Calculated properties

[PET-OMAD-S (machine-learned potential)] barium iridium phosphide (BaIr2P2) (I4/mmm, No. 139): E_form = -0.9 eV per atom
[PBEsol] Li2VO2F, (100) film, about 9 Å thick (on the ordered crystal's own axes), with Ni for the outermost V (remark: doubtful): largest atomic spin magnetic moment = 0.851 Bohr magnetons
[HSE06@PBE] Ga2SSe (R3m, No. 160), isolated sheet, 3 layers thick: calculated band-gap energy = 2.1 eV
[PBEsol] SrZn2Sb2 (P-3m1), (11-20) surface, 9.0 Å film: CBM depth below vacuum = 3.1 eV
[r2SCAN] AlIn3BP5 (Cm): m_h* (harmonic average over directions) = 0.235 m_e
[PBE+D3(BJ)] hafnium zirconium vanadium selenide (HfZr2VSe8) (C2/m, No. 12), isolated sheet, 2 layers thick (remark: doubtful): magnetic moment = 0.1 Bohr magnetons per atom
[PBE] Ge3O8Si (P2/m, No. 10), neutral germanium vacancy (site 2 of 2), supercell size: 48 atoms, reference: pure elements: defect formation energy = 10.9 eV
[PET-OMat-S (machine-learned potential)] Mn-Co compound MnCo (Pm-3m, No. 221), (110) face, slab thickness = 9.9 Å: γ_surf = 2.4 J/m^2
[r2SCAN] lanthanum rhenium oxide (La2ReO5) (P4/n, No. 85), neutral interstitial lithium atom, 32-atom host supercell: total magnetic moment per cell = 0.967 Bohr magnetons, largest atomic spin magnetic moment = 0.402 Bohr magnetons
[PET-MAD-S 1.6 (machine-learned potential)] AgBr5ClInRb2 (I4mm, No. 107): cell volume per atom = 32 Å^3/atom
[PBEsol] Ge5SiTa3 (C2, No. 5), (001) face, slab thickness = 20.3 Å: density of states N(E) averaged over approximately E_F ± 0.2 eV = 0.478 states/eV per atom
[r2SCAN+rVV10] lanthanum manganese arsenide (LaMnAs) (P4/nmm, No. 129), (100) face, slab thickness = 6.0 Å: magnetic moment = 0.7 Bohr magnetons per atom
[PBE] BaCl2F2Sr (Imma, No. 74), (110) face, slab thickness = 8.6 Å: ⟨d_NN⟩ = 2.658 angstrom, film thickness (nucleus to nucleus) = 6.641 angstrom, shortest interatomic distance = 2.398 angstrom
[PBEsol] W3MoO12 (P4), neutral W vacancy (site 2 of 3), 32-atom cell: average outward breathing displacement of the defect's nearest neighbours = -0.458 angstrom, maximum change in position of a host atom = 1.771 angstrom
[PBEsol] GePt8Si7 (Pm, No. 6): a = 5.608 angstrom, lattice constant b = 7.239 angstrom, c-axis lattice parameter = 5.934 angstrom, density = 12.62 g cm⁻³, ⟨d_NN⟩ = 2.426 angstrom, lattice angle β of the conventional cell = 90.09 deg
[PBEsol] Ga3P2As (I-4m2): calculated band-gap energy = 1.3 eV
[PBE] WC-type tantalum arsenide, substitutional carbon on the arsenic site, 12.5% C-doped, under +1.5% (0001) epitaxial strain: a = 3.468 angstrom, c-axis lattice parameter = 3.361 angstrom, average nearest-neighbor distance at the 6-coordinate dopant site = 2.417 angstrom, relative change in volume per atom = -2.474 %
[HSE06@PBE] GaAlN2 (P3m1): calculated band-gap energy = 4.2 eV
[PBEsol] rock-salt BaTe (Fm-3m): static relative permittivity = 13
[PBEsol] indium gallium oxide (InGaO3) (R-3, No. 148), (0001) face, slab thickness = 4.7 Å: E_vac − E_VBM = 5.3 eV
[HSE06@PBE] gallium aluminum antimonide (Ga2AlSb3) (Imm2, No. 44): calculated minimum direct band gap = 0.790 eV
[rev-vdW-DF2] niobium phosphide (I41md, No. 109), (100) face, slab thickness = 5.0 Å: calculated band-gap energy = 0.0 eV; vs measured: bulk NbP (I41md): band gap = 0 eV (a metal, no gap)
[LDA] Cd2SSe (P4/mmm, No. 123), (110) face, slab thickness = 10.9 Å: ⟨d_NN⟩ = 2.667 angstrom, film thickness (nucleus to nucleus) = 8.670 angstrom, shortest interatomic distance = 2.579 angstrom
[PW91] STeW (P-3m1, No. 164), isolated sheet, 3 layers thick (remark: doubtful): E_vac − E_VBM = 3.7 eV
[LDA] B3PAsSb (P3m1), (11-20) surface, 3.4 Å film: E_vac − E_VBM = 5.6 eV
[r2SCAN+rVV10] Au-Ag compound Au2Ag (P-3m1, No. 164), (0001) face, slab thickness = 21.1 Å: density of states N(E) averaged over approximately E_F ± 0.2 eV = 0.273 states/eV per atom
[AM05] monoclinic barium bismuthate (C2/m, No. 12): density of states N(E) averaged over approximately E_F ± 0.4 eV = 0.112 states/eV per atom
[SevenNet-l3i5 (machine-learned potential)] rocksalt zirconium nitride (Fm-3m, No. 225), (110) face, slab thickness = 4.8 Å: γ_surf = 2.4 J/m^2
[PET-OMAD-S (machine-learned potential)] cadmium zinc telluride (Cd2ZnTe3) (Pm, No. 6): modulus of rigidity (Hill average) = 16.40 GPa, Young's modulus (Voigt–Reuss–Hill average) = 43.59 GPa, ω_max(Γ) of the simulation cell = 178.6 cm⁻¹, polycrystalline Poisson's ratio ν (Hill average) = 0.329, v_L (polycrystal) = 3.326 km s⁻¹, aggregate shear-wave velocity V_S = 1.680 km s⁻¹
[PBE] ZrTa3C4 (Pm-3m) (remark: doubtful): density of states N(E) averaged over approximately E_F ± 0.4 eV = 0.317 states/eV per atom
[r2SCAN+rVV10] indium gallium sulfide (InGaS3) (R3c, No. 161), neutral gallium antisite on the indium site, supercell size: 40 atoms, reference: pure elements: defect formation energy = 0.3 eV
[RPBE] wurtzite aluminum arsenide (P63mc, No. 186), (11-20) face, slab thickness = 16.2 Å (remark: doubtful: it includes the strain energy of another functional's geometry): γ_surf = 0.6 J/m^2